| formula | space group | system | measured | theory | remark | result |
|---|---|---|---|---|---|---|
| sodium aluminum germanide (NaAlGe) | P4/nmm | (100) slab, 12.4 Å slab | - | r2SCAN meta-GGA | - | surface energy 0.63 J/m2 |
| NaCl-type chromium monotelluride(001) surface | - | 8.6 Å slab | - | BLYP | - | density of states within about 0.2 eV of the Fermi level 0.384 states/eV per atom; spin polarisation near the Fermi level 93.32 %; largest spin moment on one atom 3.795 μB |
| ordered W0.5Mo0.5Si(10-10) surface | P-3m1 | 10.7 Å slab | - | PW91 | doubtful: it includes the strain energy of another functional's geometry | surface energy 2.07 J/m2 |
| MoWSe3S | P3m1 | - | - | PET-OMAD-S+D3(BJ) (machine-learned potential) | - | volume 18.1 Å³/atom |
| gadolinium scandium silicide (GdScSi2) | Amm2 | (010) slab, 12.5 Å slab | - | r2SCAN meta-GGA | - | density of states within about 0.2 eV of the Fermi level 0.594 states/eV per atom; spin polarisation near the Fermi level 14.55 %; largest spin moment on one atom 7.271 μB |
| zirconium nickel arsenide (ZrNi4As2) | P42/mnm | (001) slab, 3.7 Å slab | - | WC | - | work function 4.51 eV |
| gallium aluminum indium nitride (Ga3AlIn2N6) | P31m | - | - | DFT (PBEsol) | - | mean electron mass 0.14 m_e |
| Li3Ag | Fm-3m | neutral Ag vacancy, 32-atom cell, Li-rich | - | LAK | doubtful: it includes the strain energy of another functional's geometry | defect formation energy 0.45 eV |
| ordered Si0.5Ge0.5 | Amm2 | (100) biaxial strain ε = -1.2% (a {110} plane of the underlying cubic structure) | Si0.5Ge0.5 (alloy, amorphous): optical gap = 1.45 eV (film, hydrogenated a-Si,Ge:H, about 50 at.% Ge, glow discharge, Tauc plot) | DFT (PBE) | - | computed widest gap near the Fermi level 0.370 eV; computed gap between filled and empty levels 0.370 eV |
| MoTaAs2I2 | Cm | sheet, 2L | - | PBE+D3(BJ) | - | density of states within about 0.2 eV of the Fermi level 0.415 states/eV per atom |
| Co3PdSi4 | R3 | Ga substituting for Si (next to 6 Co, 1 Pd and 6 Si), 25% Ga | - | DFT-LDA | doubtful: the average over energy may be far from the value at the Fermi level itself, and can even change the other way | density of states within about 0.4 eV of the Fermi level 0.348 states/eV per atom |
| scotlandite (lead(II) sulfite) | - | (010) slab, 5.3 Å slab | - | r2SCAN+rVV10 | doubtful: it includes the strain energy of another functional's geometry | surface energy 0.48 J/m2 |
| B1 indium(III) nitride(001) surface | - | 9.3 Å slab | - | DFT-LDA | - | density of states within about 0.2 eV of the Fermi level 0.085 states/eV per atom |
| γ-titanium aluminide | - | - | formation enthalpy = -72.7 kJ/mol | DFT-LDA | doubtful: it includes the strain energy of another functional's geometry | energy of formation -0.43 eV/atom |
| K | Im-3m | - | volume = 72.23 Å³/atom (78 K, diffraction) | SevenNet-l3i5 (machine-learned potential) | - | volume 83.0 Å³/atom |
| magnesium cadmium iron oxide (Mg6CdFeO8) | P4/mmm | - | - | DFT (PBE) | - | lattice constant a 4.380 Å; lattice constant c 8.656 Å |
| ordered Sn0.25Si0.75 | Fmm2 | - | - | PET-MAD-S 1.6 (machine-learned potential) | - | energy of formation 0.22 eV/atom |
| delafossite CuInO2 | R-3m | (11-20) surface, 10.1 Å film | - | SevenNet-0 (machine-learned potential) | - | surface energy 0.73 J/m2 |
| alpha-silicon nitride | - | - | optical gap = 5.6 eV (powder, diffuse reflectance edge) | HSE06 hybrid DFT | - | computed widest gap near the Fermi level 6.127 eV; computed gap between filled and empty levels 6.127 eV |
| PdSeS | Pca21 | - | - | rev-vdW-DF2 | doubtful | shear modulus (Hill average) 22.26 GPa; Young's modulus (Hill average) 57.52 GPa; Poisson's ratio (Hill average) 0.292 |
| yttrium scandium aluminum nitride (YSc2Al3N6) | P2/m | - | - | DFT (PBE) | doubtful: the cell and its end members may not have kept one structure | energy of mixing from YSc5N6 and YAl5N6 in the P2/m structure 146.1 meV/atom |
| SrCaOsH6 | F-43m | - | - | DFT (PBEsol) | - | energy of formation -0.65 eV/atom |
| ordered CoGe0.5Si0.5 | P21 | - | - | DFT (PBEsol) | doubtful: it includes the strain energy of another functional's geometry | energy of formation -0.49 eV/atom |
| copper(II) oxide (CuO) | P42/mmc | (101) slab, 5.0 Å slab | - | DFT (PBEsol) | - | density of states within about 0.2 eV of the Fermi level 0.667 states/eV per atom |
| ordered Ge0.3Si0.7 | Cm | B_Si defect (site 2 of 7), sublattice concentration 1/21 | - | DFT (PBE) | - | lattice constant a 6.751 Å; lattice constant b 3.900 Å; lattice constant c 15.97 Å; mean distance from the doped site to its 4 nearest neighbours 2.122 Å; change in volume per atom -2.894 % |
| AlGaAsSb(11-20) surface | P3m1 | 4.2 Å slab | - | PBE+D3(BJ) | - | ionization energy 5.25 eV |
| ZnMgSSe(11-20) surface | P3m1 | 4.0 Å slab | - | r2SCAN meta-GGA | - | surface energy 0.43 J/m2 |
| GaCuSTe(11-20) surface | R3m | 4.0 Å slab | - | DFT (PBEsol) | - | surface energy 0.28 J/m2 |
| scandium aluminum indium nitride (Sc3AlInN5) | Cm | - | - | DFT (PBEsol) | - | static permittivity 42.4 |
| Ge8SnSi | Cm | - | - | GFN1-xTB (tight binding) | - | energy of mixing from Ge4Si and Ge4Sn in the Imm2 structure -8.604 meV/atom |
| LiNa2N3O6 | Imm2 | - | - | SevenNet-l3i5 (machine-learned potential) | - | volume 12.8 Å³/atom |
| ordered Ga0.4Al0.6(010) surface | Immm | 10.3 Å slab | - | DFT (PBEsol) | - | work function 4.26 eV |